Computed values

Crystal, Space group, Case, experimental value, Method, Remark, Mean atomic volume [Å^3/atom]
TaHf2Cr4Mo, Pmmm, -, -, PBEsol, -, 14.8
Au5AgCo, R3m, -, -, SevenNet-0 (machine-learned potential), -, 17.2
SnGa3Ag2Zr2, Fmmm, -, -, SevenNet-0 (machine-learned potential), doubtful: it relaxed to a cell whose proportions differ from the given one's by over 8%, 19.0
Pd3Y2Zn, P4/mmm, -1% biaxial strain parallel to (001), -, HSE06, -, 18.9
Zn3STe2, I212121, -, -, HSE06, -, 23.3
Be5Cd3S4Se4, P3m1, -, -, PBEsol, -, 19.2
Ni2TiZrGe2, Pmn21, -, -, PBEsol, -, 14.4
Sn8AgNi, C222, -, -, r2SCAN, -, 24.3
Ni, Fm-3m, -, "volume = 10.94 Å³/atom (293 K, diffraction)", OFR2, -, 10.4
YNi2TaO6, R3, -, -, HSE06, -, 11.4
La2AsBi, P4/mmm, -, -, PBEsol, -, 31.9
SnCuSb2, I-42d, under 4.5 GPa pressure, -, r2SCAN, -, 27.5
Sc4RhCo2Hg, R-3m, -, -, PET-OMat-S (machine-learned potential), -, 17.4
Ga4TeS3, C2/m, "P1 ordering, 50% unlike pairs", -, rev-vdW-DF2, -, 24.3
NiInCu2F8, Cmmm, -, -, rev-vdW-DF2, -, 12.8
stannite Cu2HgGeS4, I-42m, -2% biaxial strain in the (110) plane, unstrained Cu2HgGeS4 (I-42m): volume = 19.84 Å³/atom (diffraction), PBEsol, -, 19.0
AlSCl, R3m, -, -, rev-vdW-DF2, -, 23.1
demicheleite-(I) (BiSI), Pnma, -, volume = 29.62 Å³/atom (diffraction), PET-MAD-S 1.6+D3(BJ) (machine-learned potential), -, 31.0
Co2RuTa, P4/mmm, +1.2% uniaxial strain parallel to [100], -, PET-OMAD-S (machine-learned potential), -, 12.6
Cu4LaBa3, P4/mmm, -, -, r2SCAN, -, 28.8
LaCsSeTe, R3m, -, -, r2SCAN, -, 40.0
SnGe3Te4, Pmmm, under 2 GPa pressure, -, r2SCAN, -, 27.1
Al5N3PAs, Imm2, -, -, r2SCAN, -, 14.0
CdTa2, I4/mmm, -, -, vdW-DF, -, 19.8